Calculated properties

- CuKSe (P6₃/mmc, No. 194): vdW-DF3-opt2 average volume per atom 23.9 Å³/atom; vs expt.: volume 24.06 Å³/atom (diffraction)
- PbPdTh (P6̄2m, No. 189): r²SCAN average volume per atom 24.6 Å³/atom
- Gd₂AsI₂ (P3̄m1, No. 164): r²SCAN+rVV10 average volume per atom 32.3 Å³/atom
- Cs₃I₃O₇ (P1, No. 1): r²SCAN+rVV10 average volume per atom 22.6 Å³/atom
- Lu2Ni3Zn14 (R-3m): r²SCAN average volume per atom 14.4 Å³/atom
- GdRbS₂ (R3̄m, No. 166): GGA-PBE average volume per atom 28.4 Å³/atom; vs expt.: volume 27.92 Å³/atom (293 K, diffraction)
- K₂InH₆B (P2₁/m, No. 11): r²SCANh average volume per atom 16.8 Å³/atom
- Ga₅Os₂Sc (I4/mmm, No. 139): r²SCAN average volume per atom 15.9 Å³/atom
- Mn₄NF₅ (P1, No. 1): r²SCAN+U average volume per atom 15.5 Å³/atom
- Th₃Mn₂N₆ (I4/mmm, No. 139): r²SCAN average volume per atom 13.2 Å³/atom
- BaCsSb (Pnma, No. 62): r²SCAN+rVV10 average volume per atom 47.2 Å³/atom
- Ga₁₃Cu₂Li₄ (R3m, No. 160): r²SCAN average volume per atom 18.4 Å³/atom
- Mo₃Cr₈Li₅O₁₉ (P1, No. 1): r²SCAN+U average volume per atom 9.9 Å³/atom
- Fe₄NaKO₇ (P6₃mc, No. 186): r²SCAN average volume per atom 13.8 Å³/atom
- Ru₃Mn₃Si₂P (P6̄2m, No. 189): r²SCAN average volume per atom 13.4 Å³/atom
- Co₁₁Hf₂ (P1̄, No. 2): r²SCAN average volume per atom 12.6 Å³/atom
- BiNbTi₂ (Ama2, No. 40): r²SCAN average volume per atom 18.9 Å³/atom
- AuTa (P4/nmm, No. 129): GGA-PBE average volume per atom 17.9 Å³/atom
- Lu₂PbSrO₆ (R3, No. 146): r²SCAN average volume per atom 14.6 Å³/atom
- Ba₃Ni₂O₁₂P₂ (C2/m, No. 12): r²SCAN+U average volume per atom 13.9 Å³/atom
- CsGdPt6B2 (P6/mmm): r²SCAN average volume per atom 22.1 Å³/atom
- silver iron sulfide (AgFeS₂) (P4̄m2, No. 115): r²SCAN average volume per atom 20.8 Å³/atom; vs expt.: AgFeS2 (I-42d): volume 20.62 Å³/atom (diffraction)
- Ti₃GdTe₆ (C2/m, No. 12): r²SCAN+rVV10 average volume per atom 28.7 Å³/atom
- CuNi₃Mn₄Sb₄ (P4̄3m, No. 215): r²SCAN average volume per atom 17.4 Å³/atom